{"formula": "TaTiW6 intermetallic", "sg": "Cmmm", "xc": "GGA-PBEsol", "wavenumber of the lowest-lying optical phonon at the Brillouin zone centre (negative if imaginary) [cm-1]": 142.5, "dimensionless electron–phonon coupling λel-ph": 0.211, "electron mean free path λ (300 K) [nm]": 18.87}
{"formula": "tin oxide SnO2", "sg": "P2_1/c", "xc": "HSE06 hybrid DFT", "remark": "doubtful: two programs disagree under PBEsol", "cell length c [Å]": 9.041}
{"formula": "Ca2Cu4Te3Se", "sg": "Cm", "case": "at 3 GPa", "xc": "r2SCAN meta-GGA", "V/N [A^3/atom]": 21.7}
{"formula": "InB3N4", "sg": "P-43m", "case": "at 3 GPa", "xc": "PET-OMat-S (machine-learned potential)", "average lattice thermal conductivity at 300 K [W/(m·K)]": 9.944, "isotropic average of the lattice thermal conductivity tensor at 300 K in the absence of isotopic disorder [W/(m·K)]": 10.02}
{"formula": "MoAl3Cu2", "sg": "P4/mmm", "xc": "GGA-PBEsol", "formation enthalpy [eV per atom]": -0.12}
{"formula": "MgLiN", "sg": "P42/mmc", "measured": "MgLiN (alloy, Fm-3m): band gap = 3.2 eV (photoacoustic spectroscopy)", "xc": "AM05", "computed band gap Eg [eV]": 0.69}
{"formula": "tin silicide SnSi3", "sg": "P-3m1", "case": "+1.5% uniaxial strain along [0001]", "xc": "HSE06 hybrid DFT", "computed Eg (direct) [eV]": 0.693}
{"formula": "InGaBSb3", "sg": "Imm2", "xc": "DFT-LDA", "DOS near EF (about ±0.2 eV) [states/eV per atom]": 0.081}